Relaxed structures from a DFT study of Pt on Cd's site in CdS (P63mc)

They can include metastable forms and reference structures, such as a clean host or a free molecule. Learned potentials proposed many of the starting structures, and made any amorphous part.

A periodic cell (Cd47PtS48, charge +2, atomic moments summing to 1.5 μB), relaxed in r2SCAN+rVV10:
96
Lattice="0 0 13.4722 12.4308 7.1769 0 0 14.3539 0" pbc="T T T"
Pt 0.006 2.384 0.017
Cd 4.103 2.394 0.033
Cd 2.054 5.955 0.032
Cd 6.18 5.957 0.008
Cd 6.196 13.148 0.024
Cd 12.411 16.71 0.022
Cd 2.041 13.001 0.061
Cd 10.239 13.2 0.051
S 0.156 2.471 2.328
S 2.115 6.004 2.55
S 6.223 5.979 2.538
S 10.4 6.011 2.506
S 4.187 9.567 2.523
S 8.352 9.58 2.508
S 4.177 16.762 2.549
S 8.303 16.769 2.522
S 0.019 9.564 2.551
S 2.083 13.127 2.571
S 6.228 13.165 2.551
S 10.348 13.173 2.562
Cd 6.262 8.374 3.349
Cd 10.424 8.395 3.319
Cd 4.17 4.793 3.417
Cd 8.31 4.808 3.351
Cd 0.025 4.882 3.363
Cd 2.111 8.405 3.384
Cd 4.178 11.94 3.391
Cd 8.28 11.962 3.396
Cd 2.169 15.505 3.379
Cd 6.257 15.559 3.381
Cd 10.362 15.58 3.384
Cd 12.428 19.12 3.403
S 10.402 8.392 5.846
S 0.006 4.782 5.879
S 4.142 4.778 5.944
S 8.302 4.794 5.884
S 2.09 8.359 5.913
S 6.235 8.375 5.881
S 0.007 11.955 5.926
S 4.143 11.953 5.918
S 8.287 11.964 5.919
S 2.079 15.549 5.892
S 10.355 15.548 5.912
S 6.213 15.565 5.912
Cd 0.026 2.404 6.73
Cd 6.23 5.985 6.714
Cd 10.365 5.995 6.711
Cd 0.009 9.551 6.722
Cd 4.162 9.557 6.736
Cd 8.305 9.563 6.704
Cd 2.078 13.157 6.744
Cd 6.209 13.168 6.724
Cd 10.366 13.156 6.734
Cd 8.289 16.76 6.731
Cd 2.068 5.977 6.761
Cd 4.145 16.739 6.771
S 0.025 2.409 9.265
S 2.037 5.959 9.312
S 6.205 5.967 9.256
S 0.005 9.549 9.26
S 4.148 9.55 9.278
S 8.286 9.559 9.255
S 2.081 13.166 9.296
S 6.208 13.16 9.262
S 10.373 13.155 9.282
S 4.108 16.715 9.323
S 8.274 16.745 9.274
S 10.356 20.327 9.26
Cd 10.373 8.377 9.974
Cd 2.034 1.182 10.147
Cd 4.142 4.778 10.08
Cd 8.273 4.78 10.093
Cd 2.073 8.366 10.107
Cd 6.216 8.351 10.095
Cd 0.006 11.938 10.056
Cd 4.156 11.942 10.091
Cd 12.404 11.946 10.146
Cd 8.277 11.967 10.052
Cd 6.215 15.542 10.109
Cd 10.353 15.56 10.087
S 4.098 4.758 12.632
S 8.297 4.829 12.638
S 6.274 8.359 12.641
S 10.596 8.492 12.593
S 4.136 11.944 12.64
S 8.257 11.962 12.602
S 10.328 15.546 12.636
S 12.412 19.089 12.605
S 2.056 8.333 12.654
S 6.156 15.545 12.657
S 1.836 1.166 12.802
S 12.316 11.785 12.781
Cd 4.161 9.53 13.464
Cd 8.316 9.6 13.458
Cd 8.249 16.77 13.46
Cd 10.396 20.334 13.452

A periodic cell (Cd47PtS48, atomic moments summing to 1.5 μB), relaxed in r2SCAN+rVV10:
96
Lattice="0 0 13.4722 12.4308 7.1769 0 0 14.3539 0" pbc="T T T"
Cd 4.014 2.371 0.001
Cd 1.994 5.876 0.007
Cd 6.187 13.142 0.011
Cd 12.407 16.72 0.012
Pt 12.169 9.418 0.229
S 0.179 2.492 2.525
S 2.111 6.024 2.54
S 6.218 5.984 2.536
S 10.388 6.036 2.491
S 4.177 9.586 2.529
S 8.352 9.564 2.49
S 2.084 13.164 2.53
S 10.369 13.165 2.534
S 4.197 16.76 2.536
S 8.316 16.769 2.529
S 0.011 9.579 2.553
S 6.231 13.165 2.552
Cd 8.319 4.822 3.333
Cd 6.262 8.384 3.334
Cd 10.49 8.445 3.292
Cd 4.149 4.788 3.393
Cd 0.035 4.876 3.389
Cd 2.102 8.409 3.38
Cd 8.303 11.949 3.355
Cd 0 11.982 3.354
Cd 4.151 11.971 3.376
Cd 2.169 15.534 3.394
Cd 6.257 15.562 3.38
Cd 10.366 15.553 3.376
S 10.374 8.383 5.843
S 4.13 4.78 5.938
S 8.286 4.785 5.877
S 2.076 8.365 5.924
S 6.212 8.376 5.877
S 0.014 11.959 5.896
S 4.133 11.963 5.919
S 8.29 11.978 5.897
S 12.428 11.989 5.914
S 2.092 15.538 5.918
S 10.353 15.544 5.92
S 6.209 15.562 5.924
Cd 0.016 2.405 6.673
Cd 6.221 5.985 6.722
Cd 10.364 5.984 6.685
Cd 4.149 9.568 6.746
Cd 8.29 9.574 6.685
Cd 6.21 13.161 6.738
Cd 12.429 16.743 6.738
Cd 8.288 16.756 6.747
Cd 4.141 2.392 6.792
Cd 2.067 5.981 6.793
Cd 2.067 13.158 6.777
Cd 10.354 13.157 6.778
S 8.25 9.573 9.225
S 12.42 9.56 9.206
S 10.347 20.292 9.224
S 2.023 5.948 9.334
S 6.2 5.968 9.266
S 4.128 9.558 9.29
S 10.383 13.136 9.318
S 2.069 13.181 9.318
S 6.21 13.151 9.278
S 4.092 16.713 9.335
S 8.274 16.731 9.29
S 12.425 16.74 9.278
Cd 10.335 8.353 9.949
Cd 4.132 4.774 10.112
Cd 8.274 4.779 10.109
Cd 2.057 8.357 10.124
Cd 6.208 8.359 10.108
Cd 4.139 11.955 10.116
Cd 8.284 11.956 10.101
Cd 6.197 15.542 10.123
Cd 10.357 15.543 10.117
Cd 12.428 19.136 10.102
Cd 1.989 1.209 10.212
Cd 12.408 11.879 10.212
S 10.425 8.406 12.48
S 6.218 8.374 12.647
S 8.26 11.958 12.638
S 8.292 19.132 12.648
S 12.416 19.109 12.639
S 4.123 4.77 12.65
S 2.032 8.3 12.664
S 4.085 11.975 12.658
S 6.132 15.545 12.663
S 10.343 15.488 12.658
S 1.8 1.306 12.764
S 12.394 11.668 12.766
Cd 10.371 6.032 13.418
Cd 8.344 9.547 13.416
Cd 6.197 5.965 13.468
Cd 4.106 9.55 13.46
Cd 10.384 13.075 13.467
Cd 2.015 13.217 13.461
Cd 8.253 16.715 13.46

A periodic cell (Cd47PtS48, charge -2), relaxed in r2SCAN+rVV10:
96
Lattice="0 0 13.4722 12.4308 7.1769 0 0 14.3539 0" pbc="T T T"
Cd 4.144 9.535 0.021
Cd 0.002 9.563 0.019
Cd 6.203 13.171 0.013
Cd 8.265 16.775 0.02
Cd 10.562 6.17 0.203
Cd 8.53 9.653 0.198
Pt 11.324 8.932 0.555
S 0.023 2.395 2.474
S 2.051 5.973 2.534
S 2.058 13.096 2.507
S 10.303 13.168 2.513
S 4.134 16.724 2.531
S 6.164 5.942 2.555
S 4.062 9.548 2.574
S 6.164 13.148 2.564
S 8.238 16.68 2.573
S 12.402 16.702 2.569
S 8.118 9.588 2.704
S 10.296 20.174 2.708
Cd 10.309 8.342 3.131
Cd 12.374 11.937 3.261
Cd 2.034 15.502 3.259
Cd 4.087 4.746 3.378
Cd 2.022 8.324 3.425
Cd 6.086 8.307 3.428
Cd 0.021 11.916 3.406
Cd 4.111 11.934 3.4
Cd 8.258 11.997 3.405
Cd 6.157 15.525 3.417
Cd 10.326 15.528 3.406
Cd 8.175 19.051 3.432
S 10.342 8.359 5.777
S 12.42 11.976 5.832
S 2.089 15.523 5.83
S 4.134 4.774 5.935
S 0.028 11.935 5.946
S 8.281 11.993 5.946
S 8.23 4.751 5.969
S 2.06 8.349 5.969
S 6.165 8.33 5.967
S 4.134 11.939 5.95
S 6.201 15.542 5.963
S 10.342 15.543 5.955
Cd 10.345 5.983 6.639
Cd 8.286 9.55 6.642
Cd 12.419 9.552 6.586
Cd 4.102 2.378 6.771
Cd 2.04 5.933 6.78
Cd 4.125 9.556 6.828
Cd 6.196 13.147 6.799
Cd 10.385 13.134 6.784
Cd 2.073 13.182 6.78
Cd 8.275 16.727 6.833
Cd 12.419 16.73 6.799
Cd 6.188 5.958 6.859
S 0.145 2.466 9.12
S 8.302 9.583 9.185
S 10.382 20.339 9.183
S 4.147 2.394 9.305
S 2.073 5.971 9.313
S 0.016 9.579 9.333
S 10.394 13.149 9.316
S 2.088 13.184 9.312
S 6.232 13.164 9.332
S 6.249 5.994 9.389
S 4.192 9.555 9.361
S 8.307 16.789 9.365
Cd 10.511 8.458 9.845
Cd 8.317 11.925 10.142
Cd 12.418 19.182 10.139
Cd 4.15 4.783 10.175
Cd 8.371 4.854 10.246
Cd 2.092 8.363 10.155
Cd 6.319 8.402 10.245
Cd 4.145 11.966 10.162
Cd 10.372 15.539 10.164
Cd 6.223 15.569 10.157
Cd 2.072 1.215 10.265
Cd 0.017 4.754 10.269
S 10.053 8.208 12.274
S 1.856 1.313 12.734
S 4.178 4.808 12.702
S 2.065 8.329 12.687
S 12.418 11.72 12.739
S 0.021 11.946 12.67
S 4.123 11.956 12.693
S 8.279 11.995 12.671
S 10.345 15.539 12.695
S 6.176 15.576 12.689
S 6.302 8.463 12.769
S 8.412 19.179 12.77
Cd 4.001 2.361 13.429
Cd 1.968 5.876 13.433
Cd 10.463 13.091 13.412
Cd 2.064 13.288 13.406
Cd 6.286 6.022 13.46

A periodic cell (Cd47PtS48, charge +1, atomic moments summing to 2.3 μB), relaxed in r2SCAN+rVV10:
96
Lattice="0 0 13.4722 12.4308 7.1769 0 0 14.3539 0" pbc="T T T"
Cd 4.119 2.41 0.001
Cd 2.072 5.948 0.014
Cd 6.215 5.982 0.001
Cd 8.296 9.584 0.018
Pt 12.427 9.564 0
Cd 10.333 13.126 -0.001
Cd 2.032 13.152 0.02
Cd 6.201 13.155 0.003
Cd 12.422 16.735 0.002
S 0.004 2.396 2.369
S 4.142 2.4 2.528
S 2.075 5.972 2.536
S 6.223 5.985 2.536
S 0 9.566 2.536
S 4.145 9.57 2.532
S 8.298 9.574 2.538
S 10.357 13.147 2.525
S 2.064 13.162 2.539
S 6.212 13.159 2.537
S 8.291 16.747 2.525
S 10.369 20.339 2.524
Cd 10.361 8.366 3.344
Cd 12.427 11.975 3.339
Cd 2.087 15.552 3.341
Cd 4.158 4.789 3.38
Cd 2.073 8.377 3.377
Cd 6.214 8.375 3.379
Cd 4.145 11.96 3.379
Cd 8.28 11.969 3.38
Cd 10.359 15.546 3.37
Cd 6.221 15.552 3.372
Cd 8.293 19.138 3.371
Cd 12.427 19.13 3.38
S 2.062 1.207 5.866
S 0 4.771 5.865
S 4.141 4.781 5.916
S 8.296 4.789 5.909
S 2.072 8.369 5.913
S 6.22 8.379 5.917
S 10.376 8.381 5.869
S -0.001 11.967 5.916
S 4.136 11.966 5.916
S 8.292 11.963 5.916
S 10.36 15.54 5.907
S 6.209 15.554 5.909
Cd 0.004 2.395 6.712
Cd 4.136 2.389 6.743
Cd 2.065 5.975 6.735
Cd 6.22 5.982 6.734
Cd 10.362 5.992 6.741
Cd 4.143 9.572 6.745
Cd 8.299 9.568 6.736
Cd 2.068 13.171 6.739
Cd 6.214 13.16 6.736
Cd 10.369 13.151 6.741
Cd 8.289 16.746 6.732
Cd 12.429 16.745 6.735
S 0.004 2.395 9.25
S 4.127 2.383 9.295
S 2.057 5.973 9.286
S 6.221 5.985 9.273
S 10.362 6.004 9.292
S 0.002 9.566 9.274
S 4.144 9.572 9.286
S 8.306 9.558 9.286
S 10.379 13.143 9.293
S 2.071 13.181 9.29
S 6.212 13.158 9.275
S 8.289 16.745 9.272
Cd 2.051 1.208 10.105
Cd 0.008 4.762 10.104
Cd 4.15 4.79 10.085
Cd 2.072 8.373 10.101
Cd 6.218 8.376 10.099
Cd 10.384 8.392 10.097
Cd 0.002 11.958 10.084
Cd 4.14 11.965 10.101
Cd 8.283 11.961 10.082
Cd 6.217 15.55 10.094
Cd 10.36 15.547 10.091
Cd 8.29 19.138 10.091
S 4.136 4.783 12.624
S 8.306 4.803 12.636
S 2.051 8.331 12.644
S 6.241 8.383 12.644
S 4.106 11.987 12.644
S 8.275 11.952 12.623
S 10.363 15.508 12.635
S 6.171 15.55 12.638
S 12.423 19.135 12.624
S 1.928 1.259 12.693
S 10.492 8.455 12.687
S 12.416 11.802 12.695
Cd 4.132 9.568 13.465
Cd 8.281 16.737 13.458
Cd 10.376 20.337 13.469

A periodic cell (Cd23PtS24, atomic moments summing to 1.6 μB), relaxed in r2SCAN+rVV10 with forces of up to 0.14 eV/Å left:
48
Lattice="8.2872 0 -6.7361 -4.1436 7.1769 -6.7361 4.1436 7.1769 6.7361" pbc="T T T"
Cd 4.165 4.763 -10.091
S 2.095 8.365 -7.599
S 6.199 8.391 -7.61
S 4.128 4.753 -7.549
Cd -0.025 9.498 -6.752
Cd 4.256 2.364 -6.703
Cd 2.072 5.973 -6.714
Cd 6.14 6.026 -6.707
Cd 8.298 9.509 -6.716
Cd 4.147 9.585 -6.714
S 8.329 2.41 -4.441
S 4.17 2.367 -4.158
S 2.068 5.963 -4.167
S 6.22 5.98 -4.168
S 0.029 9.539 -4.208
S 8.347 9.536 -4.167
S 4.177 9.551 -4.178
S 6.256 13.156 -4.212
S -2.032 5.949 -4.145
Cd 6.306 1.214 -3.419
Cd 8.305 4.744 -3.405
Cd -2.09 8.383 -3.426
Cd 0.036 11.927 -3.361
Cd 4.19 11.957 -3.367
Cd 2.102 1.154 -3.322
Cd 0.024 4.755 -3.259
Cd 4.152 4.773 -3.348
Cd 2.099 8.358 -3.341
Cd 6.258 8.369 -3.329
S 8.335 4.796 -0.853
S 2.029 1.052 -0.762
S 4.119 4.738 -0.804
S 2.1 8.318 -0.8
S 6.306 8.339 -0.791
S 0.014 11.898 -0.82
S 4.185 11.899 -0.828
S -0.094 4.747 -0.704
S 10.604 8.481 -0.724
Pt 0.22 2.46 -0.127
Cd 6.22 5.925 -0.006
Cd 10.42 6.023 -0.023
Cd 4.199 9.509 0.017
Cd 2.044 5.927 0.057
Cd 2.103 13.016 0.057
S 6.247 5.953 2.539
S 2.106 5.991 2.597
S 4.201 9.567 2.557
Cd 2.149 8.384 3.452

A periodic cell (Cd47PtS48, atomic moments summing to 1.5 μB), relaxed in r2SCAN+rVV10:
96
Lattice="0 0 13.4722 12.4308 7.1769 0 0 14.3539 0" pbc="T T T"
Cd 2.063 13 0.038
Cd 12.421 16.709 -0.001
Cd 10.227 13.225 0.05
S 0.041 2.418 2.213
S 4.134 2.397 2.533
S 2.066 5.979 2.525
S 6.195 5.978 2.535
S 10.369 6.002 2.528
S 0.002 9.568 2.542
S 4.153 9.561 2.539
S 8.305 9.578 2.523
S 6.213 13.167 2.537
S 8.28 16.771 2.537
S 2.07 13.143 2.563
S 10.337 13.176 2.575
Cd 2.017 1.224 3.274
Cd 10.445 8.427 3.253
Cd 12.417 11.908 3.271
Cd 4.13 4.779 3.377
Cd 8.292 4.818 3.365
Cd 2.074 8.369 3.376
Cd 6.236 8.371 3.369
Cd 4.152 11.956 3.378
Cd 8.274 11.961 3.389
Cd 6.206 15.563 3.367
Cd 10.35 15.573 3.386
Cd 12.415 19.139 3.379
S 2.041 1.216 5.828
S 10.411 8.405 5.814
S 12.425 11.935 5.825
S 4.131 4.781 5.922
S 8.302 4.812 5.91
S 2.076 8.359 5.919
S 6.239 8.38 5.915
S 4.139 11.959 5.917
S 8.286 11.958 5.928
S 6.199 15.566 5.91
S 10.353 15.55 5.924
S 12.415 19.142 5.918
Cd 4.103 2.38 6.734
Cd 2.035 5.954 6.732
Cd 6.209 5.981 6.734
Cd 10.366 6.04 6.733
Cd 0.003 9.568 6.735
Cd 4.153 9.561 6.744
Cd 8.339 9.553 6.727
Cd 10.384 13.141 6.717
Cd 2.063 13.188 6.69
Cd 6.212 13.167 6.731
Cd 8.279 16.766 6.727
Cd 0.01 2.408 6.755
S 2.076 13.173 9.236
S 0.033 2.412 9.27
S 2.031 5.959 9.277
S 6.2 5.971 9.272
S 10.369 6.032 9.279
S 8.341 9.547 9.276
S 0.008 9.565 9.272
S 4.16 9.55 9.284
S 10.376 13.15 9.256
S 6.218 13.161 9.269
S 4.108 16.721 9.281
S 8.284 16.764 9.27
Cd 4.122 4.775 10.084
Cd 8.297 4.807 10.098
Cd 2.077 8.358 10.104
Cd 6.247 8.369 10.104
Cd 0.008 11.969 10.069
Cd 4.138 11.958 10.082
Cd 8.296 11.959 10.074
Cd 10.356 15.546 10.082
Cd 6.214 15.557 10.098
Cd 10.422 8.408 10.178
Cd 12.41 11.952 10.179
Cd 2.049 15.529 10.166
S 4.097 4.759 12.621
S 8.327 4.877 12.641
S 2.079 8.337 12.644
S 6.314 8.361 12.642
S 4.152 11.904 12.621
S 8.244 11.964 12.613
S 6.18 15.58 12.645
S 10.314 15.579 12.625
S 12.404 19.096 12.611
S 10.639 8.531 12.709
S 12.276 11.982 12.719
S 2.005 15.41 12.711
Pt 0.27 2.551 13.257
Cd 4.056 2.368 13.468
Cd 2.009 5.928 13.458
Cd 6.177 5.96 13.462
Cd 10.429 6.094 13.458
Cd 4.196 9.505 13.465
Cd 8.421 9.577 13.452
Cd 6.181 13.167 13.467
Cd 8.258 16.824 13.463

A periodic cell (Cd23PtS24, charge -2), relaxed in r2SCAN+rVV10 with forces of up to 0.15 eV/Å left:
48
Lattice="8.2872 0 -6.7361 -4.1436 7.1769 -6.7361 4.1436 7.1769 6.7361" pbc="T T T"
Cd 4.16 4.828 -10.175
S 4.068 4.751 -7.631
S 2.008 8.355 -7.646
S 6.196 8.317 -7.493
Cd 4.092 9.601 -6.887
Cd 2.01 5.965 -6.818
Cd -2.15 6.097 -6.809
Cd 6.132 5.863 -6.654
Pt 8.388 3.443 -6.054
S -2.006 5.92 -4.264
S 2.097 5.956 -4.282
S 4.107 9.566 -4.287
S 6.189 13.099 -4.293
S 4.124 2.393 -4.231
S 0.065 9.546 -4.209
S 8.368 9.565 -4.182
S 8.399 2.199 -4.112
S 6.124 6.061 -4.133
Cd 8.31 4.777 -3.668
Cd 6.216 1.176 -3.502
Cd 0.068 4.644 -3.518
Cd 6.221 8.469 -3.411
Cd 0.023 11.943 -3.356
Cd 4.129 11.939 -3.403
Cd 2.112 1.148 -3.271
Cd 4.127 4.753 -3.317
Cd -1.933 8.273 -3.299
Cd 2.105 8.311 -3.333
Cd 10.443 8.504 -3.102
S 8.271 4.803 -1.006
S -0.132 4.935 -1.045
S 6.231 8.405 -0.869
S 4.056 11.926 -0.862
S 1.866 1.289 -0.805
S 4.128 4.743 -0.785
S 2.072 8.152 -0.807
S -0.007 11.871 -0.809
S 10.58 8.497 -0.626
Cd 10.33 6.046 -0.156
Cd 6.23 5.983 -0.086
Cd 4.076 9.501 -0.079
Cd 8.386 9.515 -0.059
Cd 4.011 2.292 -0.041
Cd 0.057 9.454 0.004
Cd 1.946 5.647 0.217
S 4.203 9.46 2.442
S 6.228 5.972 2.473
S 2.175 6.139 2.703

A periodic cell (Cd47PtS48, charge -1, atomic moments summing to 0.7 μB), relaxed in r2SCAN+rVV10:
96
Lattice="0 0 13.4722 12.4308 7.1769 0 0 14.3539 0" pbc="T T T"
Cd 6.225 6.003 0.013
Cd 0.019 9.537 0.002
Cd 8.529 9.559 0.006
Cd 2.016 13.202 0.022
Cd 8.278 16.78 0.001
Pt 0.423 1.804 0.499
S 4.069 2.377 2.503
S 2.062 6 2.493
S 4.123 9.562 2.541
S 8.23 9.567 2.543
S 6.22 13.151 2.544
S 10.301 13.216 2.497
S 12.404 16.744 2.547
S 8.23 16.754 2.546
S 10.324 20.301 2.544
S 6.183 5.976 2.56
S 12.181 9.609 2.602
S 2.08 13.117 2.561
Cd 1.897 1.217 3.189
Cd 4.095 4.765 3.345
Cd 12.387 12.033 3.268
Cd 6.144 15.548 3.346
Cd 8.253 4.778 3.396
Cd 2.048 8.37 3.369
Cd 6.176 8.367 3.397
Cd 4.163 11.95 3.383
Cd 8.303 11.953 3.382
Cd 10.315 15.58 3.379
Cd 12.415 19.143 3.368
Cd 10.214 8.294 3.451
S 2.047 1.203 5.788
S 12.419 11.993 5.832
S 4.129 4.798 5.891
S 8.284 4.798 5.942
S 2.071 8.383 5.914
S 6.223 8.388 5.944
S 4.151 11.962 5.923
S 8.288 11.951 5.932
S 6.199 15.557 5.895
S 10.339 15.56 5.922
S 12.4 19.141 5.916
S 10.32 8.357 5.97
Cd 12.425 9.593 6.646
Cd 4.098 2.39 6.686
Cd 2.045 5.977 6.736
Cd 2.057 13.183 6.674
Cd 6.22 13.171 6.75
Cd 12.424 16.747 6.747
Cd 6.197 5.986 6.756
Cd 10.354 5.98 6.826
Cd 4.14 9.573 6.77
Cd 8.287 9.579 6.842
Cd 10.369 13.156 6.751
Cd 8.262 16.753 6.756
S 4.156 2.404 9.229
S 12.427 9.666 9.18
S 2.077 13.158 9.219
S 2.069 5.995 9.271
S 6.22 5.996 9.295
S 0.014 9.575 9.286
S 4.179 9.585 9.309
S 6.235 13.166 9.292
S 10.38 13.168 9.285
S 8.289 16.775 9.297
S 10.381 6.043 9.359
S 8.372 9.547 9.377
Cd 2.023 1.234 9.96
Cd 4.133 4.787 10.108
Cd 8.302 4.815 10.142
Cd 2.094 8.382 10.124
Cd 0.023 11.972 10.12
Cd 4.14 11.996 10.13
Cd 8.314 11.967 10.137
Cd 6.211 15.564 10.126
Cd 10.364 15.559 10.12
Cd 0.016 4.822 10.24
Cd 6.253 8.386 10.154
Cd 10.512 8.436 10.277
S 2.055 15.505 12.479
S 4.151 4.816 12.643
S 0 11.928 12.65
S 0.004 4.623 12.71
S 8.334 4.839 12.68
S 2.124 8.38 12.659
S 6.352 8.411 12.692
S 4.127 11.978 12.666
S 8.309 11.965 12.669
S 6.187 15.579 12.664
S 10.348 15.561 12.654
S 10.75 8.491 12.813
Cd 4.037 2.404 13.425
Cd 1.983 5.945 13.399
Cd 10.46 13.127 13.406
Cd 10.427 6.08 13.469
Cd 4.226 9.573 13.467
Cd 6.221 13.163 13.467

A periodic cell (Cd47PtS48, charge -1, atomic moments summing to 0.7 μB), relaxed in r2SCAN+rVV10:
96
Lattice="0 0 13.4722 12.4308 7.1769 0 0 14.3539 0" pbc="T T T"
Cd 1.941 5.77 0.002
Cd 0.007 9.549 0.008
Cd 8.337 9.588 0.01
Pt 11.729 9.508 0.509
S 2.103 6.033 2.537
S 6.211 5.985 2.536
S 10.391 6.062 2.498
S 4.159 9.597 2.533
S 8.254 9.591 2.549
S 2.099 13.165 2.486
S 6.234 13.188 2.541
S 10.356 13.202 2.542
S 4.23 16.771 2.49
S 8.328 16.8 2.539
S 0.183 2.599 2.607
S 0.019 9.605 2.556
Cd 10.475 8.528 3.166
Cd 8.327 4.857 3.347
Cd 0.014 12.021 3.349
Cd 2.17 15.553 3.278
Cd 4.133 4.779 3.379
Cd 2.096 8.414 3.392
Cd 6.206 8.368 3.382
Cd 4.159 11.99 3.367
Cd 8.304 11.978 3.37
Cd 6.27 15.582 3.376
Cd 10.377 15.584 3.39
Cd 0.013 4.955 3.462
S 10.386 8.403 5.773
S 2.105 15.553 5.84
S 4.135 4.793 5.931
S 8.307 4.806 5.898
S 2.087 8.363 5.943
S 6.22 8.373 5.925
S 0.019 11.978 5.898
S 4.155 11.967 5.915
S 8.308 11.987 5.919
S 10.375 15.55 5.94
S 6.236 15.568 5.923
S 0.008 4.828 5.979
Cd 0.022 2.389 6.654
Cd 10.382 6.043 6.691
Cd 8.33 9.569 6.677
Cd 2.084 13.191 6.741
Cd 6.224 13.169 6.749
Cd 4.141 2.391 6.755
Cd 2.085 5.982 6.843
Cd 6.225 5.975 6.75
Cd 0.018 9.588 6.757
Cd 4.154 9.578 6.771
Cd 10.363 13.167 6.827
Cd 8.309 16.772 6.757
S 0.09 2.353 9.184
S 8.296 9.57 9.222
S 10.372 20.338 9.237
S 6.215 5.965 9.293
S 4.147 9.54 9.312
S 0.017 9.566 9.299
S 2.093 13.164 9.277
S 6.22 13.151 9.29
S 4.147 16.728 9.287
S 8.316 16.741 9.301
S 2.019 5.922 9.379
S 10.408 13.111 9.361
Cd 10.425 8.412 9.983
Cd 4.141 4.761 10.137
Cd 6.254 8.366 10.124
Cd 4.146 11.948 10.125
Cd 8.291 11.942 10.115
Cd 0.014 11.979 10.108
Cd 10.383 15.526 10.138
Cd 6.227 15.551 10.119
Cd 8.31 19.149 10.12
Cd 2.072 8.339 10.15
Cd 2.102 15.528 10.238
Cd 12.417 11.806 10.273
S 10.338 8.422 12.496
S 0.021 11.942 12.641
S 8.254 11.973 12.644
S 1.93 1.274 12.704
S 4.133 4.754 12.666
S 2.03 8.231 12.686
S 6.231 8.371 12.657
S 4.12 11.909 12.656
S 6.229 15.545 12.65
S 10.377 15.476 12.675
S 8.326 19.149 12.658
S 12.335 11.566 12.805
Cd 10.419 6.07 13.421
Cd 2.085 13.258 13.392
Cd 4.068 16.665 13.402
Cd 6.212 5.963 13.46
Cd 4.102 9.49 13.459
Cd 10.405 13.043 13.467
Cd 6.175 13.148 13.469
Cd 8.314 16.736 13.466

A periodic cell (Cd23PtS24, charge -1, atomic moments summing to 0.8 μB), relaxed in r2SCAN+rVV10 with forces of up to 0.27 eV/Å left:
48
Lattice="8.2872 0 -6.7361 -4.1436 7.1769 -6.7361 4.1436 7.1769 6.7361" pbc="T T T"
Cd 4.17 4.828 -10.093
S 4.121 4.799 -7.555
S 1.973 8.406 -7.648
S 6.195 8.346 -7.518
Cd 4.225 2.376 -6.759
Cd 6.298 5.909 -6.779
Cd 2.04 6.017 -6.765
Cd -2.126 6.069 -6.76
Cd 4.072 9.568 -6.803
Pt 7.889 1.925 -6.244
S 4.15 2.359 -4.197
S -2.023 5.969 -4.214
S 2.08 5.985 -4.22
S 6.228 5.993 -4.213
S 0.07 9.575 -4.244
S 4.168 9.605 -4.242
S 8.314 9.617 -4.233
S 6.236 13.179 -4.205
S 8.514 2.484 -4.087
Cd 6.365 1.276 -3.506
Cd 4.161 4.771 -3.399
Cd 2.128 8.373 -3.384
Cd 6.247 8.395 -3.42
Cd 4.146 12.008 -3.412
Cd 8.344 4.898 -3.348
Cd -1.935 8.326 -3.318
Cd 2.039 1.248 -3.218
Cd 0.024 4.802 -3.241
S 10.39 8.362 -0.988
S 6.247 8.396 -0.878
S 0.004 11.94 -0.885
S 4.092 12.013 -0.869
S -0.037 4.553 -0.768
S 4.125 4.778 -0.85
S 8.299 4.822 -0.802
S 2.081 8.341 -0.845
S 1.729 1.306 -0.694
Cd 3.965 2.35 -0.059
Cd 1.943 5.887 -0.091
Cd 4.16 9.594 -0.081
Cd 6.186 6.002 -0.016
Cd 10.426 6.048 -0.015
Cd 0.002 9.56 -0.038
S 4.237 9.653 2.442
S 2.116 6.046 2.462
S 6.218 6.061 2.534
Cd 2.17 8.457 3.226
Cd 4.152 4.8 3.308
